DFT results

vdW-DF-cx run on monoclinic ZrMo2SnS8 (P2/m), under an applied pressure of 4 GPa finished: density of states within about 0.4 eV of the Fermi level = 0.339 states/eV per atom
MACE-MPA-0 (machine-learned potential) run on cubic PuSi3 (Pm-3m) (remark: not the ground state) finished: lowest optical phonon at the zone centre (negative if imaginary) = -34.03 cm⁻¹
PBEsol run on monoclinic Pb2SiGe2 (Cm), +1% [100] uniaxial strain finished: volume = 29 Å³ per atom
r2SCAN run on monoclinic HfZrTiRuN4 (P2/m), biaxially strained by +4.5% in the (001) plane, cell otherwise fixed finished: mean distance to the nearest neighbour = 2.258 Å, shortest distance from Ru to its first shell of neighbours = 2.279 Å, longest distance from Ru to its first shell of neighbours = 2.296 Å
MVS run on rhombohedral Hf2NbMo3 (R-3m), +1% biaxial strain parallel to (0001) finished: density of states within about 0.2 eV of the Fermi level = 0.526 states/eV per atom
r2SCAN run on orthorhombic AsSe (arsenic monoselenide) (Cmc2_1), under an applied pressure of 4.5 GPa finished: calculated band gap = 0.0 eV [expt.: AsSe (amorphous) at ambient pressure: optical gap = 1.55 eV (298 K, photon energy where absorption coefficient is about 8 cm-1, optical transmission)]
r2SCAN+rVV10 run on trigonal ordered Hf0.2Ti0.8Se2 (P-3m1), keeping the HfSn4Se10 lattice finished: mean distance to the nearest neighbour = 2.632 Å, mean distance from the Ti site to its 6 nearest neighbours = 2.619 Å
r2SCAN run on hexagonal hafnium diboride, +2% [0001] uniaxial strain finished: mean transverse strain = -0.331 %
r2SCAN run on tetragonal V5IrSi2 (P-4m2) finished: volume = 13 Å³ per atom
PBEsol run on trigonal NbMn8Co3 (P3m1) finished: transverse speed of sound in a polycrystal = 3.526 km/s, elastic Debye temperature = 526.2 K
rMS-RPBEl run on rhombohedral Au2AgSn4 (R-3m), under an applied pressure of 1.5 GPa finished: density of states within about 0.2 eV of the Fermi level = 0.389 states/eV per atom
PBEsol run on tetragonal Pt5Ag (P4/mmm), +0.8% biaxial strain parallel to (100) finished: volume = 15 Å³ per atom
r2SCAN run on SnSi7C2 (Cm), +1.6% biaxial strain in the (001) plane finished: longest distance from Si to its first shell of neighbours = 2.547 Å, strain normal to the (001) plane = -0.874 %
MEAM (force field) run on rhombohedral Pt (platinum) (R-3m), -2% biaxial strain parallel to (0001) finished: energy relative to the unstrained cell = 14.68 meV/atom, mean in-plane stress, positive in tension = -8.123 GPa
rev-vdW-DF2 run on monoclinic RhBi2 (C2/m) finished: volume = 26 Å³ per atom [expt.: RhBi2 (P21/c): volume = 24.14 Å³/atom (diffraction)]
M05 run on orthorhombic MgGa2O4 (magnesium gallate) (Pnma), +3.38% shear, axes [100] and [010] finished: calculated band gap = 5.7 eV
CAM-B3LYP run on orthorhombic Al2Te3 (aluminum telluride) (Imm2), keeping the Ga2Te3 lattice finished: calculated band gap = 4.2 eV [expt.: unstrained Al2Te3 (phase not stated): band gap = 2.4 eV]
r2SCAN+rVV10 run on trigonal GaAl5N5Sb (P3m1), +0.75% biaxial strain parallel to (0001) finished: lattice constant a = 3.123 Å, lattice constant c = 18.78 Å, density = 4.148 g/cm³, mean distance to the nearest neighbour = 1.975 Å, shortest distance from Sb to its first shell of neighbours = 2.764 Å, longest distance from Sb to its first shell of neighbours = 3.123 Å
PBEsol run on hexagonal FeCo3 (P6_3/mmc) finished: transverse speed of sound in a polycrystal = 2.937 km/s, elastic Debye temperature = 447.2 K
WC run on tetragonal Sr2RhZnN (P4/mmm) finished: formation energy = -0.6 eV per atom
HSE06 run on tetragonal Hf8Ru3Pd (P4/mmm) finished: volume = 19 Å³ per atom
PBEsol run on rhombohedral Ca4Pd2Au (R-3m) finished: formation energy = -0.6 eV per atom
r2SCAN run on NbMoRu2Co2 (Cm), -1% biaxial strain in the (001) plane finished: lattice constant a = 5.339 Å, lattice constant b = 8.440 Å, lattice constant c = 7.174 Å, density = 10.65 g/cm³, mean distance to the nearest neighbour = 2.561 Å, shortest distance from Nb to its first shell of neighbours = 2.555 Å
r2SCAN+D3(BJ) run on tetragonal ordered Ta2Se0.25S0.75 (I4mm), under an applied pressure of 12 GPa finished: extinction coefficient at 193 nm = 2.487